First-principles data

In2Ni in Fm-3m was studied in SevenNet-l3i5 (machine-learned potential), where its bulk modulus K equals 77 GPa.
CdMg3S3Se3Zn2 in Cm was studied in DFT-HSE06, where its volume equals 23.8 Å³/atom.
Within SevenNet-0+D3(BJ) (machine-learned potential), GeO7SiY2 in P43 is found to have a heat of formation of -3.02 eV/atom.
Within BLYP, a neutral S vacancy (site 4 of 4) in Cd5ZnS4Se2 in P3m1 (36-atom cell, from the pure elements) (remark: doubtful: it includes the strain energy of another functional's geometry) is found to have a ΔEf of 1.90 eV.
Within DFT-PBEsol, Ga substituting for Si in CaRuPtSi2 in I-4m2 (1 in 10) is found to have a substitution energy of 0.71 eV.
Within DFT-HSE06, TiV4Pt5 in P4/mmm is found to have a density of states within about 0.2 eV of the Fermi energy of 0.534 states/eV per atom.
InNi5P in P4/mmm was studied in r2SCAN+rVV10, where its density of states within about 0.4 eV of the Fermi energy equals 0.377 states/eV per atom.
Within r2SCAN+rVV10, Bi replacing Mo (Bi_Mo) in MoS2Te2W in R3m (1 in 4) is found to have a lattice parameter a of 3.403 Å, a cell parameter along the c axis of 40.68 Å, an average of the 6 shortest interatomic distances from the doping site of 2.892 Å and an atomic volume change ΔΩ/Ω0 of 4.285 %.
The (100) surface of La5Ir2Zn5 in C2/m (11.5 Å film) was studied in HSE12s, where its density of states within about 0.2 eV of the Fermi energy equals 0.741 states/eV per atom.
Within DFT-r2SCAN, an AuMn4N2Ni(11-20) slab in P-6m2 (5.6 Å film) (remark: doubtful) is found to have a surface energy of 1.49 J/m^2.
Within DFT-r2SCAN, a CoIn2Sc3(110) slab in P4/mmm (6.7 Å film) is found to have an electron work function of 3.97 eV.
Within PBEsol+U, Cd3O8Zn in R-3 is found to have a calculated energy band gap of 1.49 eV.
A neutral Fr vacancy in FrNbOBr4 in C2 (35-atom cell) was studied in DFT-HSE06, where its calculated largest spacing between adjacent energy levels near the Fermi level equals 1.637 eV, its calculated occupied-unoccupied gap equals 1.127 eV, its total magnetization of the cell equals 1 Bohr magnetons and its maximum local spin moment equals 0.454 Bohr magnetons.
ZnGa2PoTe3 in Cm was studied in DFT-PBEsol, where its alloy formation enthalpy from the Fmm2 parent compounds ZnGa2Po4 and ZnGa2Te4 equals 0.653 meV atom⁻¹.
Within DFT-PBEsol, a Ge4IrPt(110) slab in I41/amd (4.2 Å film) is found to have a density of states within about 0.2 eV of the Fermi energy of 0.477 states/eV per atom.
Within SevenNet-0 (machine-learned potential), BiCd2SbTl6 in Pm (remark: doubtful: it relaxed to a cell whose proportions differ from the given one's by over 8%) is found to have a Debye temperature from elastic constants of 57.48 K.
Se4V5 in I4/m was studied in PBEsol+DMFT, where its largest persistent d-electron local moment in the paramagnet equals 0.296 Bohr magnetons and its largest instantaneous d-electron local moment equals 1.903 Bohr magnetons.
Within DFT-r2SCAN, H replacing Ge (H_Ge) (site 3 of 3) in Ge3Si8Sn3 in R3m (1 in 9) is found to have a substitution energy of 2.06 eV.
In substituting for Ge (site 2 of 8) in Co3Ni5Ge8 in Pm (1 in 16) was studied in DFT (LDA), where its density of states within about 0.4 eV of the Fermi energy equals 0.428 states/eV per atom.
Within N12, P replacing Te (P_Te) in silver bismuth ditelluride in R-3m (1 in 14) is found to have a substitution energy of 0.85 eV.
MoP in P63/mmc (under +1% of biaxial strain in the (0001) plane) was studied in DFT-r2SCAN, where its density of states within about 0.4 eV of the Fermi energy equals 0.385 states/eV per atom.
Within vdW-DF2, a neutral La-site vacancy (V_La) (8-fold site) in Ga4La3Y in P4/mmm (32-atom cell) is found to have a density of states within about 0.4 eV of the Fermi energy of 0.745 states/eV per atom.
A neutral Al-site vacancy (V_Al) (site 4 of 4) in Al4AsGa3P6 in R3m (42-atom cell) was studied in DFT-r2SCAN, where its mean outward displacement of first-shell atoms from the defect site equals 0.003 Å and its largest displacement of a host atom equals 0.044 Å.
A neutral Zr-on-Hf antisite in HfZrCS in R3m (28-atom cell, from the pure elements) was studied in PET-MAD-S 1.6 (machine-learned potential), where its ΔEf equals -0.06 eV.
Within DFT-r2SCAN, Rh5V3 in Amm2 is found to have a lattice parameter a of 4.290 Å, a lattice parameter b of 5.396 Å and a cell parameter along the c axis of 9.274 Å. Experimentally, it has a = 4.32, b = 5.42, c = 9.276 Å (on the paper's own axes).
A sheet of MoSeTe in Pnnm (1 layer) was studied in DFT-r2SCAN, where its E_vac − E_VBM equals 5.15 eV.
A neutral O vacancy (site 1 of 2) in Zr2O in P-31m (27-atom cell, Zr-rich) was studied in DFT-HSE06 (remark: doubtful: it includes the strain energy of another functional's geometry), where its ΔEf equals 0.01 eV.
Ca3Ga2Sr3Zn4 in P3m1 was studied in AM05, where its density of states within about 0.4 eV of the Fermi energy equals 0.592 states/eV per atom.
Mo replacing Cu (Mo_Cu) in delafossite copper(I) gallium oxide in R-3m (14.3% Mo) was studied in r2SCAN+rVV10, where its total magnetization of the cell equals 5 Bohr magnetons.
A neutral P-site vacancy (V_P) in HgP2 in P-3m1 (27-atom cell, P-rich) was studied in rVV10, where its ΔEf equals 1.71 eV.
Cr3Mn3RuV in Pmmm was studied in SevenNet-l3i5 (machine-learned potential) (remark: doubtful: the cell and its end members may not have kept one structure), where its alloy formation enthalpy from the Pmmm parent compounds V4Cr3Ru and Mn4Cr3Ru equals 16.25 meV atom⁻¹.
A (001)-oriented film of Ga2Ti (about 12 Å thick, with Al for the outermost Ga) was studied in PBEsol+DMFT, where its largest persistent d-electron local moment in the paramagnet equals 0.168 Bohr magnetons, its largest instantaneous d-electron local moment equals 1.666 Bohr magnetons and its quasiparticle mass renormalisation equals 1.171.